RbInW2O8 (P-3m1): theory against experiment

Volume
- calculated, hybrid DFT (HSE06): 19.49 Å³/atom
- calculated, PET-OMat-S (machine-learned potential): 20.35 Å³/atom
- calculated, DFT-PBEsol: 18.94 Å³/atom
- calculated, DFT (r2SCAN): 18.88 Å³/atom
- measured: 18.70 Å³/atom (diffraction)

Lattice constant a
- calculated, DFT (r2SCAN): 5.875 Å
- measured: 5.84 Å (diffraction)

Lattice constant c
- calculated, DFT (r2SCAN): 7.58 Å
- measured: 7.598 Å (diffraction)